Computed values

1. tetragonal F2Zn: PET-OMat-S+D3(BJ) (machine-learned potential) (remark: without LO-TO splitting) top zone-centre optical mode 502 cm^-1 [experimental value: highest zone-centre phonon = 522 cm⁻¹ (polarized Raman scattering at room temperature)]
2. K2NiF4-type MnO4Sr2: GGA-PBEsol volume per atom 12.6 Å^3/atom [experimental value: volume = 12.80 Å³/atom (diffraction)]
3. Hg6SSe5 (R3), on the lattice of Cd6SSe5: SevenNet-l3i5 (machine-learned potential) elastic stiffness coefficient c44 9.43 GPa, Poisson's ratio νH in the Hill approximation 0.400, longitudinal wave velocity of the polycrystalline aggregate 2.860 km/s, vt (polycrystal) 1.166 km/s, Debye temperature derived from elastic moduli 127.5 K
4. rhombohedral BiFeO3 (R3c, No. 161), ε_biax = +1.5% in the (0001) plane: HSE06 hybrid DFT calculated lowest direct bandgap 3.247 eV, max. atomic spin moment ms 4.124 μB [experimental value: unstrained BiFeO3 (perovskite, R3c): ordered moment = 3.7 μB (for Fe, neutron diffraction)]
5. Al2Mg2Sr (Cm, No. 8): PET-OMat-S (machine-learned potential) heat of formation -0.09 eV atom⁻¹
6. Cu6Sn5 (C2/c), +2% biaxial strain in the (001) plane, other dimensions held: DFT-LDA N(E) within ~0.4 eV of EF 0.346 states/eV per atom
7. FeS (Cmme), on the lattice of FeSe: rev-vdW-DF2 magnetization M 0.00 μ_B/atom
8. C3Si2Sn3 (Pm, No. 6): GGA-PBEsol average distance from the Sn site to its first coordination shell 2.227 Å
9. Ru: GFN1-xTB (tight binding) lowest zone-center optical phonon frequency (negative if imaginary) 157.1 cm^-1
10. BaN2Ni2O8 (R-3, No. 148): PW91 max. atomic spin moment ms 1.465 μB
11. Mn3P2Pt3Sb (P-6, No. 174): GGA-PBE N(E) within ~0.2 eV of EF 0.476 states/eV per atom, spin polarisation in the vicinity of the Fermi level 6.18 %, max. atomic spin moment ms 3.599 μB
12. CdO2Zn (P4/mmm, No. 123): RPBE volume per atom 12.5 Å^3/atom
13. ScTaO4 (P-4m2): r2SCAN meta-GGA (remark: doubtful: it includes the strain energy of another functional's geometry) heat of formation -3.36 eV atom⁻¹
14. MgZn2SSe2 (P3m1): r2SCAN meta-GGA heat of formation -1.11 eV atom⁻¹
15. NiSi2 (Fm-3m, No. 225), shear strain of +1.8% between the [001] and [110] directions: PET-OMat-S (machine-learned potential) E_strain 0.605 meV/atom, σ_shear 0.854 GPa
16. Cl2CuLi (P4/mmm, No. 123): SevenNet-l3i5 (machine-learned potential) elastic stiffness coefficient c44 21.51 GPa
17. ClNZn2 (R3m, No. 160), ε_biax = -1% in the (0001) plane: PBE+D3(BJ) lattice constant a 3.408 Å, unit cell dimension c 19.39 Å, volumetric mass density 4.601 g/cm3, mean nearest-neighbour distance 2.043 Å, shortest Cl nearest-neighbour distance 2.425 Å, first-shell Cl bond distance (max.) 2.425 Å
18. Ga5AlNAs5 (Pm): PET-OMat-S (machine-learned potential) heat of formation -0.29 eV atom⁻¹
19. Ge2SSe (Amm2): rVV10 average electron effective mass 0.28 m₀
20. Ge3Si (P-4m2, No. 115): PET-OMat-S (machine-learned potential) heat of formation 0.02 eV atom⁻¹
21. PtSnTe4, two-dimensional crystal: HSE03 (remark: doubtful: the gap is so narrow that the bands may be crossed or inverted) calculated electronic band gap 0.14 eV
22. CaCu5-type LaNi5 (P6/mmm, No. 191), ε_biax = -1% in the (0001) plane: GGA-PBEsol volume per atom 13.5 Å^3/atom [experimental value: unstrained LaNi5 (P6/mmm): volume = 14.42 Å³/atom (diffraction)]
23. Cd4S3Se (P3m1, No. 156): GW (G0W0@PBEsol) calculated electronic band gap 1.41 eV
24. CaMnF4 (I4/mcm), -2.4% biaxial strain in the (001) plane: r2SCAN meta-GGA max. atomic spin moment ms 4.230 μB